DFT results

Calculations on In$_{3}$GaAl$_{2}$Sb$_{6}$ (P$\bar{4}$m2, #115) with PET-OMAD-S+D3(BJ) (machine-learned potential) yield a wavenumber of the lowest-lying optical phonon at the Brillouin zone centre (negative if imaginary) of 33.38 cm-1, a Tr(κ$_{L}$)/3 at 300 K of 9.035 W m⁻¹ K⁻¹, a κ$_{ph}$(300 K) perpendicular to the c axis of 9.681 W m⁻¹ K⁻¹, a c-axis component of the lattice thermal conductivity tensor at 300 K of 7.743 W m⁻¹ K⁻¹ and a Tr(κ$_{L}$)/3 at 300 K with zero isotopic mass variance of 9.091 W m⁻¹ K⁻¹.

Calculations on Mg$_{2}$Cd$_{3}$ZnO$_{6}$ (C2, #5) with PBEsol0 yield a bulk modulus K of 99 GPa.

Calculations on In7N3Sb4 (R3) (at 4 GPa) with HISS+SOC (remark: doubtful) yield a calculated VBM–CBM gap of 0.44 eV.

With DFT (PBEsol), we obtain for TiRuRhIn (F$\bar{4}$3m, #216) (remark: doubtful) an intrinsic resistivity at 300 K of 18.0 μΩ-cm.

With r2SCAN meta-GGA, we obtain for Ba2AuP (Fm-3m) (+1.5% biaxial strain in the (111) plane) (remark: without LO-TO splitting) a highest optical phonon frequency at Γ of 148 cm-1.

With WC, we obtain for ScAl2N3 (P-6m2) (-1.5% uniaxial strain along [1-100]) a calculated minimum direct band gap of 2.624 eV.

With PET-OMat-S (machine-learned potential), we obtain for Sc$_{2}$InAl$_{3}$Sb$_{6}$ (Pm, #6) an average volume per atom of 25.9 Å3/atom.

With HISS, we obtain for NiCo$_{5}$ (P2/m, #10) (lattice fixed to that of NiCu$_{5}$) (remark: doubtful: the cell isn't fully relaxed) a magnetic moment of 1.67 μB per atom.

With HLE17, we obtain for NbSi3C3Sn (Pm) a DOS near E$_{F}$ (about ±0.2 eV) of 0.340 states/eV per atom.

With HSE06 hybrid DFT, we obtain for Mg$_{4}$HgSSe$_{4}$ (R3m, #160) a formation energy from the elements of -1.21 eV/atom.

With DFT-LDA, we obtain for magnesium ditantalate (Imm2, #44) a calculated minimum direct band gap of 2.998 eV. As measured, MgTa2O6 (P42/mnm) has a band gap of 4.28 eV (absorption edge in optical transmission).

With r2SCAN-L, we obtain for PtSi2 (Fm-3m) a DOS near E$_{F}$ (about ±0.4 eV) of 0.308 states/eV per atom.

With HSEsol, we obtain for titanium trisulphide (Cmcm, #63) (+1.5% (010) biaxial strain, out-of-plane dimension fixed) a calculated minimum direct band gap of 1.001 eV. As measured, unstrained TiS3 (P21/m) has a band gap of 0.9 eV (77 K, photocurrent spectroscopy).

With r2SCAN+D3(BJ), we obtain for CdPbSeTe (P3m1) (at 1.5 GPa) a relative volume variation of -4.992 %.

Calculations on Sr$_{2}$Hf$_{3}$S$_{8}$ (C2/m, #12) with DFT (PBEsol) yield a formation energy from the elements of -1.79 eV/atom.

Calculations on Ru2RhNi (P2/m) with DFT-LDA yield an average volume per atom of 12.6 Å3/atom.

Calculations on La$_{6}$P$_{4}$SeS (C2/m, #12) with DFT (PBEsol) yield an average volume per atom of 26.5 Å3/atom.

Calculations on SeAt (P$\bar{1}$, #2) with BEEF-vdW yield an average volume per atom of 48.0 Å3/atom.

Calculations on Ca$_{3}$Al$_{2}$As$_{4}$ (C2/c, #15) (+2.4% (010) biaxial strain, out-of-plane dimension fixed) with GLLB-SC yield a calculated minimum direct band gap of 2.459 eV.

Calculations on Y$_{2}$RuFeZn (Imm2, #44) with DFT (PBEsol) yield a wavenumber of the lowest-lying optical phonon at the Brillouin zone centre (negative if imaginary) of 106.1 cm-1.

With DFT-LDA, we obtain for Rb$_{2}$LiIrBr$_{6}$ (P$\bar{3}$m1, #164) a hole conductivity effective mass (directional harmonic mean) of 1.723 m0.

Calculations on TlCu2Bi (Pmmn) with r2SCAN meta-GGA (remark: without LO-TO splitting) yield a highest optical phonon frequency at Γ of 189 cm-1.

With HISS+SOC, we obtain for monoclinic tungstic oxide (P2$_{1}$/c, #14) (external pressure of 5 GPa) a calculated minimum direct band gap of 3.908 eV. In the lab, WO3 (P21/c) at ambient pressure shows a smallest direct gap of 3.5 eV (direct optical gap, photoelectrochemical).

With r2SCAN+D3(BJ), we obtain for WSTe (R3m, #160) ((0001) biaxial strain, ε = +1%) a lattice strain Δd/d$_{0}$ of the (0001) planes of -0.515 %.